Computed values

TM predicts that H<sub>16</sub>O<sub>4</sub>P<sub>2</sub>Sn<sub>6</sub> (space group P-1) (-0.75% (100) biaxial strain) has a computed min. direct gap of 2.884 eV.
PET-OMat-S (machine-learned potential) gives Ti2MnAu9 (space group P4/mmm) an atomic volume of 18 A^3/atom.
r2SCAN gives ClCsO<sub>2</sub> (space group Cmcm) (+3% (100) biaxial strain) a CBM effective mass of 0.84 m₀.
PBEsol predicts that rock-salt PuSb has an incompressibility of 65 GPa. Measurements on it find a bulk modulus of 68 GPa.